Calculated properties

## trigonal Ga$_{4}$P$_{2}$AsSb (No. 156), -1.5% equibiaxial strain in (0001)
r2SCANh results
theoretical E$_{g}$^dir: 0.541 eV

## Fe2PdNi6 (C2/m)
DFT (PBEsol) results
ΔH$_{f}$: -0.04 eV/atom

## trigonal Sr$_{2}$CoZnO$_{2}$S$_{2}$ (No. 156)
TPSS results
highest spin magnetic moment among all atomic sites: 2.208 μB

## hexagonal rubidium titanium bromide RbTiBr$_{3}$ (No. 194)
rev-vdW-DF2 results
magnetization M: 0.27 Bohr magnetons per atom

## rhombohedral silver manganese sulfide AgMnS$_{2}$ (No. 160), same cell size and shape as AgMnSe$_{2}$
SCAN results
average DOS within approximately ±0.2 eV of the Fermi level: 0.409 states/eV per atom
average Fermi velocity: 2.920 10⁵ m/s
electron spin polarization in an energy window around E$_{F}$: 100 %
highest spin magnetic moment among all atomic sites: 3.923 μB

## zircon-type GdVO$_{4}$, uniaxial strain ε = -1.6% along [001]
DFT (PBEsol) results
highest spin magnetic moment among all atomic sites: 6.783 μB
strain energy: 3.059 meV atom⁻¹
uniaxial stress σ (positive in tension): -4.375 GPa

## β-FeSi$_{2}$, at p = 6 GPa
DFT (PBEsol) results
theoretical band gap: 0.83 eV
experiment: FeSi2 (β, orthorhombic, Cmce) at ambient pressure: band gap = 0.87 eV (298 K, direct)

## tetragonal Ta-Nb-Rh compound Ta$_{3}$Nb$_{2}$Rh (No. 123)
DFT (PBEsol) results
ΔH$_{f}$: -0.19 eV/atom

## Na2PbI4 (Imma)
HSE06 hybrid DFT results
V/N: 39.0 Å^3/atom

## tetragonal Nb-Ir-Pd compound Nb$_{5}$Ir$_{4}$Pd (No. 123), uniaxial strain ε = -2% along [001]
DFT (PBEsol) results
theoretical band gap: 0.00 eV

## Ga2GeO5 (Pnnm), at 5 GPa
DFT (PBEsol) results
theoretical band gap: 2.70 eV

## trigonal Sn$_{3}$S$_{5}$Te (No. 156), same cell size and shape as Zr$_{3}$S$_{5}$Te
r2SCAN+D3(BJ) results
average nearest-neighbor distance: 2.617 Å
mean first-shell distance at the Sn site: 2.585 Å

## Fe6Co (R-3m)
HSEsol results
magnetization M: 2.62 Bohr magnetons per atom

## tetragonal Yb$_{4}$Sb$_{2}$O (No. 139)
DFT (PBEsol) results
remark: 4f levels left out
orientationally averaged effective hole mass (harmonic average): 0.182 m₀
median of the energy distribution of optical transitions: 3.258 eV

## pyrite-type PtO$_{2}$, -2.4% equibiaxial strain in (111)
MACE-MPA-0 (machine-learned potential) results
V/N: 10.1 Å^3/atom

## rhombohedral tantalum ruthenium nickel silicide TaRuNiSi$_{3}$ (No. 160)
r2SCAN meta-GGA results
ΔH$_{f}$: -0.36 eV/atom

## monoclinic ZrO$_{2}$, uniaxial strain ε = -1.5% along [001]
HSE06@PBE results
theoretical E$_{g}$^dir: 5.652 eV
experiment: unstrained ZrO2 (monoclinic, P21/c): smallest direct gap = 5.3 eV (electron energy loss spectroscopy)

## rhombohedral GaAl$_{2}$B$_{2}$Sb$_{5}$ (No. 160)
r2SCAN meta-GGA results
V/N: 24.8 Å^3/atom

## tetragonal Zn-Ni-Pd compound ZnNiPd$_{6}$ (No. 123)
MACE-MPA-0 (machine-learned potential) results
ΔH$_{f}$: -0.14 eV/atom

## triclinic C$_{12}$H$_{16}$NiO$_{2}$S$_{8}$ (No. 2)
r2SCAN meta-GGA results
remark: doubtful
orientationally averaged effective hole mass (harmonic average): 1.643 m₀

## cubic calcium tungsten indium oxide Ca$_{2}$WInO$_{6}$ (No. 225), at p = 8 GPa
TM results
V/N: 12.6 Å^3/atom

## orthorhombic Ca$_{2}$FeRu$_{3}$Si$_{2}$P$_{2}$ (No. 46)
mBEEF results
average DOS within approximately ±0.4 eV of the Fermi level: 0.485 states/eV per atom

## orthorhombic MgSiN$_{2}$ (No. 33)
HSE06 hybrid DFT results
energy at which optical absorption first reaches 10 per micrometre: 6.779 eV
R(589 nm): 10.48 %
real part of the complex refractive index at 589 nm: 1.958
extinction coefficient κ (λ = 589 nm): 0.000
real part of the complex refractive index at 193 nm: 2.495
extinction coefficient κ (λ = 193 nm): 0.070

## rhombohedral Sn$_{3}$Te$_{2}$Se (No. 155)
r2SCAN meta-GGA results
V/N: 30.5 Å^3/atom

## tetragonal Au-Al compound AuAl$_{8}$ (No. 139), -0.75% equibiaxial strain in (100)
r2SCAN-L results
average DOS within approximately ±0.2 eV of the Fermi level: 0.326 states/eV per atom

## rhombohedral cadmium mercury zinc telluride CdHg$_{2}$ZnTe$_{4}$ (No. 160), same cell size and shape as MgHg$_{2}$ZnTe$_{4}$
TM results
theoretical band gap: 0.16 eV

## orthorhombic Ir-Zn-Al-Ga compound Ir$_{6}$Zn$_{3}$Al$_{2}$Ga (No. 65)
HSE12 results
average DOS within approximately ±0.4 eV of the Fermi level: 0.169 states/eV per atom

## CaY3Al8 (R3m), -3% biaxial strain in the (0001) plane
TASK results
average DOS within approximately ±0.4 eV of the Fermi level: 0.442 states/eV per atom

## tetragonal Ti-Fe-Zn compound TiFe$_{2}$Zn (No. 123)
DFT-LDA results
average DOS within approximately ±0.2 eV of the Fermi level: 1.062 states/eV per atom
average Fermi velocity: 1.807 10⁵ m/s
electron spin polarization in an energy window around E$_{F}$: -58.87 %
highest spin magnetic moment among all atomic sites: 1.560 μB

## monoclinic TaNi$_{3}$
r2SCAN meta-GGA results
ΔH$_{f}$: -0.33 eV/atom

## Pb3Si3N8 (P-6)
PET-OMAD-S (machine-learned potential) results
bulk modulus K: 113 GPa

## trigonal Mg$_{4}$SnSiO$_{8}$ (No. 156)
HSE03 results
theoretical E$_{g}$^dir: 4.508 eV